Calculated properties

| Compound | Space group | Case | Functional | Remark | Volume per atom [Å³ per atom] | observed |
|---|---|---|---|---|---|---|
| cubic ZrFe4Pd | F-43m | - | r²SCAN+rVV10 | - | 13.7 | - |
| rhombohedral PbZn3Se4 | R3m | - | HSE06 hybrid DFT | - | 26.5 | - |
| tetragonal BeZnS2 | P-4m2 | uniaxial [001] strain of -1.5% | LAK | - | 17.3 | - |
| tetragonal Ta2Pd3Ag | P4mm | - | MACE-MPA-0 (machine-learned potential) | - | 16.4 | - |
| cubic BeMg3S4 | P-43m | - | DFT-LDA | - | 19.6 | - |
| trigonal ScGaAl2N4 | P3m1 | uniaxial [0001] strain of +1% | r2SCAN meta-GGA | - | 11.7 | - |
| rhombohedral BeHg2ZnTe4 | R3m | - | HSE06 hybrid DFT | - | 30.4 | - |
| orthorhombic magnesium metagermanate (MgGeO3) | Pmma | - | rev-vdW-DF2 | - | 11.5 | MgGeO3 (C2/c): volume 10.88 Å³/atom (293 K, diffraction) |
| CrRu2In | R-3m | - | HSE06 hybrid DFT | not the ground state; doubtful | 15.1 | - |
| tetragonal Hg3ZnS4 | I-42m | - | r²SCAN+D3(BJ)+SOC | - | 23.6 | - |
| cubic MgCd3O4 | P-43m | uniaxial [110] strain of -1.5% | r2SCAN meta-GGA | - | 15.0 | - |
| SrCoO6I | P312 | - | PET-OMat-S (machine-learned potential) | - | 13.6 | - |